Calculated properties

AM05 gives tetragonal CaMg$_2$InO in P4/mmm a N(E) within ~0.4 eV of E$_F$ of 0.311 states/eV per atom.
DFT (PBEsol) gives orthorhombic FeCo$_3$Ga$_2$ in Cmmm a magnetic moment of 0.85 μ_B/atom.
DFT (PBEsol) gives orthorhombic W$_2$Co$_5$Ir$_5$ in Pmmm ((1,1) superlattice) a V/N of 12.7 A^3/atom.
DFT (r2SCAN) gives monoclinic PdCuTe$_2$Se$_2$ in P2 ((4,4) superlattice) a volumetric mass density of 6.933 g/cm3, an average nearest-neighbor distance of 2.517 Å, a unit cell dimension a of 5.137 Å, a lattice constant b of 15.30 Å, a unit-cell parameter c of 7.106 Å and a conventional-cell β of 90.64 deg.
SevenNet-l3i5 (machine-learned potential) predicts that Li2Au2Ni in Pmmn (2 + 2 superlattice) has a V/N of 15.0 A^3/atom.
DFT (PBEsol) predicts that Nb6TeS in P-3 (3 + 3 superlattice) has a N(E) within ~0.4 eV of E$_F$ of 0.561 states/eV per atom.
LAK predicts that NbRu3 in P63/mmc has a N(E) within ~0.4 eV of E$_F$ of 1.117 states/eV per atom.
hybrid DFT (HSE06) predicts that rhombohedral Sc$_4$As$_2$BiSb in R$\bar{3}$m ((1,1) superlattice) has a computed band gap E$_g$ of 0.00 eV.
WC predicts that rock-salt MgSe has a V/N of 20.3 A^3/atom.
In the lab, GeO2 (P42/mnm) shows a shear modulus of 150 GPa (tetragonal, isotropic average), a Young's modulus of 378 GPa (tetragonal), a C11 of 337.2 GPa (single crystal, ultrasonics), a C13 of 187.4 GPa (single crystal, ultrasonics), a C33 of 599.4 GPa (single crystal, ultrasonics) and a C44 of 161.5 GPa (single crystal, ultrasonics). DFT (r2SCAN) predicts that rutile GeO$_2$ has a Hill shear modulus of 151.9 GPa, an aggregate Young's modulus Y (VRH) of 380.2 GPa, a second-order elastic constant C$_{11}$ of 342.2 GPa, a second-order elastic constant C$_{13}$ of 177.7 GPa, a second-order elastic constant C$_{33}$ of 577.8 GPa and a second-order elastic constant C$_{44}$ of 159.1 GPa.
DFT (r2SCAN) gives rhombohedral Cu$_2$SiGeAs$_2$S$_2$ in R3m ((1,1) superlattice) a heat of formation of -0.32 eV per atom.
LAK gives Ta2Co in I4/mcm a N(E) within ~0.4 eV of E$_F$ of 0.906 states/eV per atom.
DFT (PBEsol) gives tetragonal MoWFe$_2$Pt$_4$ in P4/mmm ((2,2) superlattice) a V/N of 14.2 A^3/atom.
DFT (r2SCAN) gives Sc2SiSe in Cmcm a computed band gap E$_g$ of 0.00 eV.
Measurements on KTaO3 (Pm-3m) find a refractive index of 2.24 (cubic, single crystal, at 623 nm). DFT (r2SCAN) gives cubic KTaO$_3$ (remark: doubtful: two programs disagree under PBEsol) an onset of the high-absorption region (α ≥ 10/μm) of 3.417 eV, a refractive index at 193 nm of 2.033 and an absorption index k at 193 nm of 1.614.
hybrid DFT (HSE06) predicts that hexagonal HfCuGa in P6$_3$/mmc has a V/N of 16.3 A^3/atom.